Calculated properties

trigonal Ge5Si2C in #156, +1.5% uniaxial strain parallel to [11-20] / r2SCAN meta-GGA / lowest zone-center optical phonon frequency (negative if imaginary): 62.81 1/cm
hexagonal PbFe3Sb2 in #187 / MACE-MPA-0 (machine-learned potential) / bulk elastic modulus: 71 GPa
rhombohedral Al5W in #155, +3.6% [1-100] uniaxial strain, lateral dimensions fixed / PBEsol+SOC / near-Fermi-level density of states (DOS, window half-width ≈ 0.2 eV): 0.265 states/eV per atom
beta-Ga2O3, (001) biaxial strain, ε∥ = +2%, ε⊥ = 0 / B3PW91 / theoretical band-gap energy: 4.04 eV; vs observed: unstrained Ga2O3 (beta (monoclinic), C2/m): band gap = 4.7 eV (XPS O 1s energy loss)
cubic AlMnTe in #216 / r2SCAN meta-GGA (remark: not the ground state) / theoretical band-gap energy: 0.00 eV
delafossite InCuO2 in #166, -0.5% uniaxial strain parallel to [0001] / r²SCAN-L / E(ε) − E(0): 0.390 meV/atom / applied uniaxial stress (σ > 0 for tension): -1.170 GPa
monoclinic Zn6TiZrY4 in #12 / SevenNet-l3i5 (machine-learned potential) (remark: without LO-TO splitting) / highest optical phonon frequency at Γ: 177 1/cm
trigonal Zn3Cd3S2Se4 in #156, +1.6% uniaxial strain parallel to [1-100] / HSE06 hybrid DFT / theoretical band-gap energy: 1.74 eV
trigonal Sn2TiS3Se3 in #156, at the lattice parameters of ZrSn2S3Se3 / HSE06+D3(BJ) / lowest zone-center optical phonon frequency (negative if imaginary): 23.30 1/cm
tetragonal W2VB2 in #127 / r2SCAN meta-GGA / atomic volume: 10.8 A^3/atom
orthorhombic InMg2NaSe2S2 in #42 / PBEsol+SOC (remark: doubtful: it includes the strain energy of another functional's geometry) / energy of mixing ΔE_mix (reference states: NaMg2InSe4 and NaMg2InS4, both in space group I-42m): 3.612 meV/atom
rhombohedral Al3Ga4P7 in #160 / r2SCAN meta-GGA (remark: without LO-TO splitting) / highest optical phonon frequency at Γ: 473 1/cm